{"formula": "ordered CdSe0.5Te0.5", "sg": "Pmc21", "xc": "HSE06@PBE", "calculated bandgap [eV]": 1.35}
{"formula": "TiGe", "sg": "F-43m", "xc": "HSE06", "calculated bandgap [eV]": 0.64}
{"formula": "YZr", "sg": "P-6m2", "xc": "PBEsol", "calculated bandgap [eV]": 0.00}
{"formula": "In3Al2GaSe6", "case": "2D sheet, in the unit cell of In3Al2GaS6", "xc": "LDA", "calculated bandgap [eV]": 1.37}
{"formula": "NiFePBr", "case": "2D sheet", "xc": "LDA", "calculated bandgap [eV]": 0.00}
{"formula": "tetragonal monostrontium ruthenate", "sg": "I4/mcm", "case": "uniaxial strain ε = -1.2% along [100]", "experimental value": "unstrained SrRuO3 (Pnma): band gap 0 eV (a metal, no gap)", "xc": "r2SCAN", "calculated bandgap [eV]": 0.00}
{"formula": "ScAlO3 (scandium orthoaluminate)", "sg": "R3", "case": "R3 atomic arrangement with 62% mixed pairs", "xc": "PBE", "calculated bandgap [eV]": 4.45}
{"formula": "K5LiSe3", "sg": "P-62m", "case": "at p = 2 GPa", "xc": "r²SCANh", "calculated bandgap [eV]": 2.43}